Computed values

Calculations on cubic SrCaRuH6 (F-43m) with PET-MAD-S 1.6+D3(BJ) (machine-learned potential) yield an enthalpy of formation of -0.69 eV/atom.
Calculations on defect chalcopyrite MgGa2Se4 with PBEsol+SOC (remark: doubtful: it includes the strain energy of another functional's geometry) yield an enthalpy of formation of -0.76 eV/atom.
With r²SCAN, we obtain for cubic SrCa3O4 (P-43m) an enthalpy of formation of -2.91 eV/atom.
With vdW-DF-cx, we obtain for tetragonal La5NaS8 (I-4) (remark: doubtful: it includes the strain energy of another functional's geometry) an enthalpy of formation of -2.29 eV/atom.
Calculations on orthorhombic In4N3As (Pmm2) with PET-OMat-S (machine-learned potential) yield an enthalpy of formation of 0.09 eV/atom.
With PET-OMat-S (machine-learned potential), we obtain for rhombohedral CdTe (R3m) an enthalpy of formation of -0.46 eV/atom. As measured, CdTe (F-43m) has a formation enthalpy of -101 kJ/mol, or -0.523 eV per atom (at 298 K, by metal solution calorimetry).
With GGA-PBEsol, we obtain for cubic Ba2OsInO6 (Fm-3m) (remark: not the ground state) an enthalpy of formation of -2.02 eV/atom.
With GGA-PBEsol, we obtain for monoclinic Sc2S3 (C2/m) an enthalpy of formation of -1.93 eV/atom. As measured, Sc2S3 (Fddd) has a formation enthalpy of -1171.5 kJ/mol (298 K).
Calculations on tetragonal NbRuSi (I4mm) with PET-OMat-S (machine-learned potential) yield an enthalpy of formation of -0.51 eV/atom.
With HSE, we obtain for orthorhombic Ti4Ru3Cu (Pmmm) (remark: doubtful: it includes the strain energy of another functional's geometry) an enthalpy of formation of -0.73 eV/atom.
Calculations on hexagonal SrCu3Si2 (P6/mmm) with r²SCAN yield an enthalpy of formation of -0.15 eV/atom.
With DFT-LDA, we obtain for orthorhombic TaCuGaAl (Pmmm) an enthalpy of formation of -0.25 eV/atom.
Calculations on HfTiSi (I4/mmm) with GAM yield an enthalpy of formation of -0.88 eV/atom.
Calculations on rhombohedral Cd4MgTe5 (R3m) with rVV10 (remark: doubtful: it includes the strain energy of another functional's geometry) yield an enthalpy of formation of -0.48 eV/atom.
With r²SCAN, we obtain for tetragonal KZnAs (P4/nmm) an enthalpy of formation of -0.56 eV/atom.
Calculations on tetragonal CsMg4Bi3 (P4/mmm) with DFT-LDA yield an enthalpy of formation of -0.42 eV/atom.
Calculations on tetragonal Ga4AlN5 (I-4) with GGA-PBEsol yield an enthalpy of formation of -0.76 eV/atom.
Calculations on tetragonal CaPtCuGe2 (I-4m2) with HSE (remark: doubtful: it includes the strain energy of another functional's geometry) yield an enthalpy of formation of -0.61 eV/atom.
With GGA-PBEsol, we obtain for CdZnO2 (I-42d) an enthalpy of formation of -1.23 eV/atom.
With vdW-DF3-opt2, we obtain for tetragonal TaTi3Ge2 (I4mm) an enthalpy of formation of -0.54 eV/atom.
Calculations on trigonal YTiZr (P3m1) with SevenNet-l3i5 (machine-learned potential) yield an enthalpy of formation of 0.17 eV/atom.
Calculations on Rb2LiIrBr6 (P-3m1) with r2SCAN+SOC yield an enthalpy of formation of -1.45 eV/atom.
Calculations on YZrInGa (F-43m) with HSE (remark: doubtful: it includes the strain energy of another functional's geometry) yield an enthalpy of formation of -0.37 eV/atom.
Calculations on tetragonal Zr3Si (I4/mmm) with r²SCAN yield an enthalpy of formation of -0.34 eV/atom. Measurements on Zr3Si (P42/n) find a formation enthalpy of -52 kcal/mol (single crystal, 298.15 K).
With DFT-LDA, we obtain for Sc2TiN2 (R-3m) an enthalpy of formation of -1.83 eV/atom.
With r²SCAN, we obtain for InGa3PSb3 (Pmm2) an enthalpy of formation of -0.26 eV/atom.
With GGA-PBEsol, we obtain for orthorhombic SnPtO4 (Cmmm) an enthalpy of formation of -1.13 eV/atom.
With DFT-LDA, we obtain for rhombohedral In4Al3As2Sb5 (R3m) (remark: doubtful: it includes the strain energy of another functional's geometry) an enthalpy of formation of -0.12 eV/atom.
With HSE, we obtain for La4Co3IrGe4 (I-42m) (remark: doubtful) an enthalpy of formation of -0.78 eV/atom.
With PET-OMat-S (machine-learned potential), we obtain for tetragonal V3B2 (P4/mbm) an enthalpy of formation of -0.71 eV/atom. When it is measured, the formation enthalpy is -303.76 kJ/mol (298 K).
With rev-vdW-DF2, we obtain for rhombohedral BaGeF (R-3m) (remark: doubtful: it includes the strain energy of another functional's geometry) an enthalpy of formation of -2.23 eV/atom.
Calculations on trigonal PtAuNi2Si2 (P3m1) with SCAN yield an enthalpy of formation of -0.39 eV/atom.